Calculated properties

* zinc(II) sulfide (R3m, no. 160): DFT (PBEsol) lattice parameter a 3.786 angstrom, cell parameter along the c axis 37.19 angstrom [experimental value: a = 3.82, c = 37.44 Å (12R, hexagonal axes)]
* HfPSbTi(11-20) surface (P63mc, no. 186), thickness t = 7.5 Å: PET-OMat-S (machine-learned potential) surface energy γ 1.4 J m-2
* Zn4SO3 (P-43m): PBEsol+D3 θD from elastic constants 385.9 K
* lutetium aluminum boride (LuAlB4) (Cmmm, no. 65): vdW-DF-C09 (remark: doubtful) density of states N(E) averaged over approximately EF ± 0.4 eV 0.120 states/eV per atom
* tetragonal WO3 (P4/ncc), N substituting for O (next to 1 W), 8.33% N: DFT (PBEsol) cell spin magnetic moment 1 Bohr magnetons, highest spin magnetic moment among all atomic sites 0.399 Bohr magnetons
* dibarium stannate, film, in (001) orientation,, thickness: approx. 13 Å: DFT (PBEsol) electron affinity (EA) 1.3 eV
* Ag3Al4 (I4/mmm): EAM (force field) incompressibility 91 GPa
* germanium(II) sulfide(11-20) surface (R3m, no. 160), thickness t = 9.4 Å: DFT (PBE) electron affinity (EA) 4.0 eV [experimental value: GeS (Pnma): electron affinity 4.11 eV (photoemission ionisation energy minus band gap)]
* BaSrTi2O6 (P4mm), neutral Ti vacancy (5-fold site), 30-atom cell: DFT (PBE) avg. 1NN radial relaxation around the defect (+ outward, − inward) 0.162 angstrom, largest atomic shift in the host crystal 0.243 angstrom
* B19 PtTi(100) surface, thickness t = 13.7 Å: DFT (PBEsol) theoretical band gap 0.0 eV
* Ru-Rh compound Ru5Rh2 (C2/m, no. 12): PET-OMat-S (machine-learned potential) (remark: without LO-TO splitting) top zone-centre optical mode 209 cm^-1
* strontium palladium arsenide (SrPd2As2) (P4/nmm, no. 129): DFT (PBE) density of states N(E) averaged over approximately EF ± 0.4 eV 0.487 states/eV per atom
* zirconium tin sulfide (ZrSnS4) (P3m1, no. 156): HSE06@PBE theoretical max. energy gap near EF 1.808 eV, theoretical electronic gap between occupied and empty levels 1.808 eV
* 3R-molybdenum(IV) sulfide: HSE06 hybrid DFT theoretical band gap 1.3 eV
* InSbTe3, neutral tellurium vacancy defect (v_{Te}) (next to 2 In and 1 Sb) in a sheet, 20-atom host supercell: DFT (PBEsol) E_vac − EF 4.7 eV
* orthorhombic nickel monogermanide(100) surface (Pnma, no. 62), thickness t = 5.3 Å: WC (remark: doubtful: it includes the strain energy of another functional's geometry) surface energy γ 1.9 J m-2
* hafnium zirconium titanium oxide (Hf2ZrTiO8) (I-42m, no. 121), neutral oxygen vacancy defect (v_{O}) (3-fold site), 24-atom host supercell: DFT (PBE) avg. 1NN radial relaxation around the defect (+ outward, − inward) -0.028 angstrom, largest atomic shift in the host crystal 0.195 angstrom
* ordered In0.5Ga0.5Se (R3m, no. 160), cadmium on the gallium site (Cd_{Ga}), 1 of 7 replaced: PBE+D4 (remark: doubtful: it includes the strain energy of another functional's geometry) substitutional energy 0.5 eV
* Ag-Al compound AgAl (P-3m1, no. 164), (10-10) facet, thickness t = 7.7 Å: DFT (PBE) average nearest-neighbor distance ⟨dNN⟩ 2.700 angstrom, distance between the top and bottom atomic planes of the slab 6.207 angstrom, shortest interatomic distance d_min 2.688 angstrom
* gallium aluminum sulfide (GaAlS3) (C2/m, no. 12), (100) facet, thickness t = 22.7 Å: PET-MAD-S 1.6 (machine-learned potential) surface energy γ 0.2 J m-2
* Al4NSb3 (P-43m, no. 215): PBEsol+SOC density of states N(E) averaged over approximately EF ± 0.4 eV 0.346 states/eV per atom
* SnSi5C3Ge3 (P1), As substituting for Ge (site 1 of 3), 1 in 6: r2SCAN meta-GGA density of states N(E) averaged over approximately EF ± 0.4 eV 0.131 states/eV per atom
* AgCd (Pm-3m), (110) surface, 9.4 Å film: PET-OMAD-S (machine-learned potential) surface energy γ 0.9 J m-2
* scandium indium gallium nitride (ScIn2GaN4) (R-3m, no. 166), (11-20) facet, thickness t = 6.4 Å: SevenNet-l3i5+D3(BJ) (machine-learned potential) surface energy γ 1.6 J m-2
* hafnium zirconium nitride (HfZr2N3) (P-3m1, no. 164), lead on the zirconium site (Pb_{Zr}), 1 of 8 replaced: DFT (PBEsol) density of states N(E) averaged over approximately EF ± 0.4 eV 0.286 states/eV per atom
* Al-Cu compound AlCu, film, in (11-20) orientation,, approx. thickness 8 Å, In instead of the outermost Al: DFT (PBEsol) (remark: doubtful) density of states N(E) averaged over approximately EF ± 0.2 eV 0.273 states/eV per atom
* hafnium tungsten oxide (Hf3WO8) (Cmmm, no. 65), (100) facet, thickness t = 3.4 Å: DFT-LDA (remark: doubtful: it includes the strain energy of another functional's geometry) surface energy γ 2.1 J m-2
* ordered Sr0.25Ca0.75O (C2/m, no. 12): optB88-vdW hole eff. mass (directional harmonic avg.) 0.851 m_e
* CGeSi2(100) surface (Pmn21, no. 31), thickness t = 6.8 Å: DFT (PBEsol) theoretical minimum direct band gap 0.763 eV
* ZnLa2P2Te (P-6m2): RPBE (remark: doubtful: it includes the strain energy of another functional's geometry) ΔHf -1.0 eV per atom
* ordered Sn0.25Si0.25Ge0.5 (P-4m2, no. 115): r2SCAN meta-GGA enthalpy of mixing ΔH_mix from the F-43m end members SiGe and SnGe 49.30 meV per atom
* ruthenium nickel silicide (RuNi2Si6) (P-3m1, no. 164), (10-10) facet, thickness t = 13.3 Å: BLYP density of states N(E) averaged over approximately EF ± 0.2 eV 0.321 states/eV per atom